Calculated properties

gamma-InSe by HSE06+D3 => calculated minimum direct band gap 1.217 eV [experiment: smallest direct gap = 1.35 eV (rhombohedral)]
ZrSO (Pnma) by rVV10 => calculated minimum direct band gap 2.089 eV
Cd₆S₂SeTe₃ (P3m1, no. 156) by AM05 (remark: doubtful: the gap is so narrow that the bands may be crossed or inverted) => calculated minimum direct band gap 0.076 eV
Cs₂TlCl₅ (I4mm, no. 107), -0.75% uniaxial strain along [110] by HSE => calculated minimum direct band gap 3.689 eV, hole effective mass (harmonic mean over directions) 2.799 m₀, energy relative to the unstrained structure 0.061 meV atom⁻¹, uniaxial tensile stress (negative in compression) -0.059 GPa
CsKTeSe (P3m1, no. 156), on the lattice of CsRbTeSe by HSE => calculated minimum direct band gap 1.911 eV, hole effective mass (harmonic mean over directions) 1.786 m₀
Li2CdGeS4 (I-42m) by AM05 => calculated minimum direct band gap 2.265 eV [experiment: Li2CdGeS4 (Pmn21): band gap = 3.15 eV]
Li₃BiO₄ (I4̄3m, no. 217) by r²SCAN => calculated minimum direct band gap 1.760 eV
BiScCl₆ (R3̄, no. 148) by HSE => calculated minimum direct band gap 4.246 eV, isotropic shear modulus μ (Hill approximation) 15.13 GPa, Young's modulus E in the Hill approximation 35.91 GPa, elastic stiffness c11 34.68 GPa, elastic stiffness c12 2.56 GPa, elastic stiffness c13 15.38 GPa